| Formula | Symmetry | Case | Method | Remark | Computed band gap [eV] | experiment |
|---|---|---|---|---|---|---|
| LiAlMo4O8 | F-43m | - | r²SCAN+U | - | 1.79 | - |
| Ag2HgSnSe4 | I222 | - | HSE06 | - | 1.22 | - |
| Na2Cd4S5 | I-4 | - | r²SCANh | - | 2.42 | - |
| ottemannite Sn2S3 | - | start: r²SCAN | GW (G0W0@r²SCAN) | - | 1.46 | band gap = 1.15 eV (powder, optical measurement) |
| AgZn2GaTe4 | Pmn2_1 | - | HSE06 | - | 1.73 | - |
| Cs2ReF6 | P-3m1 | - | HSE06 | - | 4.15 | - |
| Sc2TiCo2 | I4/mmm | - | GGA-PBEsol | - | 0.00 | - |
| K2(ClO2)(ClO4) | P2_1/m | - | DD-r²SCANH | - | 7.95 | - |
| Na6Si2O7 | P1 | - | r²SCAN | - | 4.07 | - |
| TlAlSi2S6 | P1 | - | HSE06 | - | 4.16 | - |
| MnIrSn | P4/nmm | - | r²SCAN | - | 0.00 | - |
| Sr2HfSe4 | Pbam | - | HSE06 | - | 1.82 | - |
| Al3VO6 | R3 | - | GGA-PBE | - | 0.29 | - |
| chalcopyrite AuInS2 | - | - | HSE06 | - | 0.31 | - |
| Ca3AsN | Pnma | - | r²SCAN | - | 1.26 | - |
| ordered Na0.5Li0.5BF4 | C2/m | - | an optimally tuned hybrid | - | 14.97 | - |
| BaCeN2 | P63/mmc | - | HSE06 | - | 1.51 | - |
| Er3Mo2B10 | P6/mmm | - | GGA-PBE | 4f levels left out | 0.00 | - |
| ZrNiBe2 | Cmcm | - | r²SCAN | - | 0.00 | - |
| ThNbN3 | R3c | - | r²SCAN | - | 2.06 | - |
| Cs2CaYBr6 | R3m | - | HSE06 | - | 1.07 | - |
| KBi | P2_1/c | - | HSE06 | - | 0.83 | - |
| CsBaF3 | Pnma | - | GW (G0W0@r²SCAN) | - | 9.48 | - |
| NaBa2Ta3O10 | I-4m2 | - | HSE06 | - | 3.41 | - |